Crystal	Symmetry	System	observed	Functional	Remark	Result
ordered In0.5Ga0.5Se	P-3m1	2D form, 1-layer slab	-	PBEsol+D3(BJ)	doubtful	VBM depth below vacuum 5.84 eV
Y2InCu	P4/mmm	-	-	DFT (LDA)	-	calculated E_gap 0.00 eV
ordered W0.75Mo0.25Si2	P2/m	-	-	PET-OMat-S (machine-learned potential)	-	enthalpy of formation -0.37 eV per atom
VSi2	Fddd	-	VSi2 (hexagonal, P6222): formation enthalpy = -122.2 kJ/mol (298 K)	DFT-PBEsol	doubtful: it includes the strain energy of another functional's geometry	enthalpy of formation -0.57 eV per atom
ordered Sn0.375Si0.125Ge0.5	P-43m	-	-	PBE+SOC	doubtful: it includes the strain energy of another functional's geometry	excess enthalpy over a mechanical mixture of F-43m SiGe and F-43m SnGe 31.63 meV/atom
Ga5P2As3	Imm2	(100) surface, 5.9 Å film	bulk GaAs0.6P0.4 (alloy, F-43m): band gap = 1.91 eV (300 K)	DFT-PBE	-	calculated E_gap 0.29 eV
ordered CaSe0.5Te0.5(11-20) slab	R3m	t_film = 9.5 Å	-	DFT-PBEsol	-	E_vac − E_CBM 2.85 eV
ZrSiC2	R3m	In_Si center, 1-in-7 replacement	-	AM05	doubtful	total spin moment per cell 0.133 μ_B; highest spin moment of any atom 0.007 μ_B
monoclinic GaAlO3(100) slab	C2/m	t_film = 17.5 Å	-	PET-MAD-S 1.6 (machine-learned potential)	-	surface energy per unit area 0.84 J/m2
Pb2SeSO6	Pm	-	-	WC	doubtful: it includes the strain energy of another functional's geometry	excess enthalpy over a mechanical mixture of P21/m PbSO3 and P21/m PbSeO3 0.020 meV/atom
PbSnSSe	P3m1	-	-	DFT-PBEsol	-	electronic DOS in a window of about ±0.2 eV centered on the Fermi energy 0.083 states/eV per atom
double perovskite strontium nickel molybdate	I4/m	N_O center (4-fold site), x_N = 8.33%	-	DFT-PBEsol	-	total spin moment per cell 3 μ_B; highest spin moment of any atom 1.425 μ_B
lithium gallium ditelluride (LiGaTe2)	R3m	-	-	PET-OMat-S (machine-learned potential)	-	elastic modulus C44 6.84 GPa
MoReS4	Pm	2D form, 1-layer slab	-	PBE+D3(BJ)	-	cleavage energy 0.58 J/m2
HfZrS4	C2/m	-	-	GLLB-SC	-	calculated E_gap 1.69 eV
LaCu2In	Fm-3m	-	a = 6.845 Å (MnCu2Al type)	DFT-PBEsol	-	a 6.775 angstrom; volumetric mass density 8.134 g cm⁻³; mean nearest-neighbor separation 2.934 angstrom; shortest interatomic contact 2.934 angstrom
In2Ga5P7	Imm2	-	-	DFT-PBEsol	-	incompressibility 78 GPa
Ru8Ge2BP	I4mm	-	-	revTPSS	-	electronic DOS in a window of about ±0.4 eV centered on the Fermi energy 0.867 states/eV per atom
GeSi2N4	I-42d	Al_Si center, 1-in-8 replacement	-	PBE+D3(BJ)	-	total spin moment per cell 0.997 μ_B; highest spin moment of any atom 0.086 μ_B
ordered In0.5GaAl0.5S3	R3	-	-	DFT-r2SCAN	-	volumetric mass density 4.163 g cm⁻³; mean nearest-neighbor separation 2.402 angstrom; a 6.231 angstrom; lattice constant c 16.86 angstrom; mean interatomic distance between gallium and its 6 nearest neighbouring atoms 2.480 angstrom; mean interatomic distance between indium and its 6 nearest neighbouring atoms 2.619 angstrom
trisodium orthovanadate (Na3VO4)	I-42m	Zr_V center, 1-in-4 replacement	-	DFT-PBE	-	substitutional energy 1.83 eV
ordered AlTe0.5Se0.5	-	2D form	-	rSCAN	doubtful	VBM depth below vacuum 5.45 eV
ordered Mo0.5W0.5O3	P4mm	-	-	PET-OMat-S (machine-learned potential)	-	average volume per atom 14.3 Å³ per atom
Ti3CN2	P-3m1	S_N center, 1-in-8 replacement	-	SevenNet-l3i5 (machine-learned potential)	-	substitutional energy 1.98 eV
B1 strontium monoxide(110) slab	-	t_film = 9.0 Å	-	DFT-r2SCAN	-	VBM depth below vacuum 3.11 eV
LiMg2Ag(110) slab	Fm-3m	t_film = 7.1 Å	-	r2SCAN+rVV10	-	calculated E_gap 0.00 eV
GeSi2	Cm	P substituting for Si (site 5 of 8), 12.5% P	-	DFT-PBE	-	a 20.14 angstrom; cell length b 3.936 angstrom; lattice constant c 6.805 angstrom; doped-site bond distance d_avg, averaged over the 4 nearest neighbours 2.375 angstrom; relative change in volume per atom -1.394 %
orthorhombic zinc(II) chloride(100) slab	-	t_film = 9.6 Å	-	DFT-PBEsol	-	VBM depth below vacuum 7.12 eV
Zn2CdS3	Cmc21	-	-	PET-OMat-S+D3(BJ) (machine-learned potential)	-	average volume per atom 21.2 Å³ per atom
ordered Ga0.625Al0.375Se	P3m1	Ge_Al center (site 3 of 3), 1-in-9 replacement	-	DFT (LDA)	doubtful	total spin moment per cell 0.138 μ_B; highest spin moment of any atom 0.026 μ_B
Al4SiO8	C2/m	-	Al4SiO8 (mullite, Pbam): bulk modulus = 166.5 GPa (single crystal, 298 K, derived from single-crystal elastic constants, resonant ultrasound spectroscopy)	rigid-ion Morse (force field)	-	incompressibility 203 GPa
cubic dilithium sulfide(111) slab	-	t_film = 9.9 Å	-	revPBE+D3(BJ)	-	calculated E_gap 3.77 eV